DFT results

Crystal, Symmetry, System, Functional, Result, measured
K6ZnSe4, P63mc, -, HSE06@PBE, calculated electronic band gap 2.55 eV, -
L10 PtFe, P4/mmm, -, DFT (PBEsol), V/N 13.6 Å3/atom, volume 13.70 Å³/atom (diffraction)
CoNiO2, #166, ε_biax = -2.4% in the (11-20) plane, DFT (PBE), lattice strain Δd/d0 of the (11-20) planes 3.589 %, -
AgMg2GaSe4, #31, ε_biax = +3.6% in the (010) plane, r2SCAN meta-GGA, lattice parameter a 8.760 Å; unit-cell edge length b 6.840 Å; cell length c 7.065 Å; calculated density 4.253 g/cm³; mean nearest-neighbour distance 2.503 Å; d_min(Mg–first shell) 2.583 Å, -